First-principles data

monoclinic Mo$_{3}$Al$_{4}$B$_{2}$ in No. 11 was studied in DFT (r2SCAN), where its volume equals 13.1 Å³/atom. monoclinic ordered AgZr$_{0.5}$Ti$_{0.5}$NS in No. 6 was studied in r²SCANh, where its calculated band gap equals 1.72 eV. ScFe6Ga6 in Immm was studied in DFT (r2SCAN), where its formation energy equals -0.28 eV/atom. Within DFT (r2SCAN), AgZn5C3 in P-1 is found to have a volume of 13.4 Å³/atom. Within DFT (r2SCAN), trigonal Y$_{3}$N in No. 164 is found to have a volume of 23.6 Å³/atom. Within DFT (r2SCAN), hexagonal HfFeP in No. 189 is found to have a magnetic moment of 0.00 μB/atom. Within DFT (r2SCAN), the (11-22) face of trigonal BaMgO$_{2}$ in No. 152 is found to have a surface energy of 1.07 J/m2. Within DFT (r2SCAN), the (102) face of monoclinic iron palladium in No. 11 is found to have a surface energy of 1.74 J/m2. Within DFT (r2SCAN), monoclinic Sr$_{2}$TiSiO$_{6}$ in No. 5 is found to have a calculated band gap of 2.81 eV. triclinic BiGa$_{4}$Mo$_{4}$Sb$_{3}$Se$_{20}$ in No. 1 (no spin) was studied in r²SCAN+rVV10, where its volume equals 24.9 Å³/atom. Within DFT (r2SCAN), tetragonal LiSc$_{2}$CuGaH in No. 129 is found to have a bulk modulus of 69 GPa. monoclinic CoFe$_{3}$V$_{2}$O$_{10}$ in No. 5 was studied in r²SCAN+U, where its volume equals 12.2 Å³/atom. Within DFT (r2SCAN), Zn3BN3 in R3c is found to have a density of 5.32 g/cm³, an energy above competing phases of 79 meV/atom and a cohesive energy of 3.90 eV/atom. Within DFT (r2SCAN), monoclinic CuSc$_{2}$TaN$_{4}$ in No. 11 is found to have a density of 6.78 g/cm³, an energy above competing phases of 50 meV/atom and a cohesive energy of 6.35 eV/atom. orthorhombic Fe$_{3}$Zn$_{3}$As$_{4}$ in No. 26 was studied in r²SCAN+rVV10, where its density equals 6.57 g/cm³, its energy above competing phases equals 110 meV/atom, its cohesive energy equals 3.25 eV/atom and its states at Fermi level equals 0.18 per eV per atom. The (311) face of monoclinic Fe$_{3}$TcO$_{8}$ in No. 5 was studied in DFT (r2SCAN), where its surface energy equals 0.63 J/m2. Ag3RhHfO5 in Cc was studied in DFT (r2SCAN), where its volume equals 13.9 Å³/atom. Within hybrid DFT (HSE06), orthorhombic LaWO$_{3}$ in No. 62 is found to have a magnetic moment of 0.00 μB/atom. rhombohedral Ti$_{21}$W$_{28}$C$_{34}$ in No. 146 was studied in DFT (r2SCAN), where its density equals 11.61 g/cm³, its energy above competing phases equals 16 meV/atom, its cohesive energy equals 7.56 eV/atom and its states at Fermi level equals 0.28 per eV per atom. Within hybrid DFT (HSE06), HP-bismuth(III) oxide is found to have a calculated least direct gap of 2.63 eV. Experimentally, Bi2O3 (β, tetragonal, P-421c) has a band gap of 2.58 eV. CuCo3O5 in P3m1 was studied in r²SCAN+U, where its bulk modulus equals 87 GPa. tetragonal Fe$_{5}$B$_{2}$P in No. 140 was studied in DFT (r2SCAN), where its volume equals 9.7 Å³/atom. As measured, Fe5B2P (I4/mcm) has a volume of 9.70 Å³/atom (diffraction). Within r²SCAN+rVV10, monoclinic La$_{2}$SnO$_{4}$ in No. 14 is found to have a volume of 18.1 Å³/atom. Within r²SCAN+U, monoclinic MnGeO$_{2}$(BO$_{3}$) in No. 14 is found to have a volume of 9.1 Å³/atom. Within r²SCAN+U, TiRuIrO6 in P42nm is found to have a density of 7.61 g/cm³ and a states at Fermi level of 0.052 per eV per atom. monoclinic ZnGa$_{2}$TiO$_{6}$ in No. 8 was studied in DFT (r2SCAN), where its volume equals 10.4 Å³/atom. Within DFT (r2SCAN), orthorhombic Cs$_{2}$Co$_{2}$O$_{5}$ in No. 63 is found to have a largest atomic moment of 2.67 μB, a magnetisation of 0.00 T and a lead of parallel spins over the best other order of -508 meV per magnetic atom. Within the RPA on the bulk modulus (on r²SCAN's orbitals), tetragonal Zn$_{2}$InAsN$_{4}$ in No. 121 is found to have a bulk modulus by the RPA of 161 GPa. InW3O9 in P-3m1 was studied in DFT (r2SCAN), where its density equals 7.84 g/cm³, its cohesive energy equals 6.07 eV/atom and its states at Fermi level equals 0.328 per eV per atom. Within HSE06+D3, tetragonal ScNbF$_{7}$ in No. 139 is found to have a magnetic moment of 0.00 μB/atom. Within r²SCAN+U, monoclinic ZnMn$_{2}$(PO$_{4}$)$_{2}$·H$_{2}$O in No. 14 is found to have a density of 3.67 g/cm³ and an energy above competing phases of -4 meV/atom. orthorhombic LaYIrO$_{5}$ in No. 62 was studied in DFT (r2SCAN), where its density equals 7.15 g/cm³, its energy above competing phases equals 171 meV/atom, its cohesive energy equals 6.25 eV/atom and its states at Fermi level equals 0.24 per eV per atom.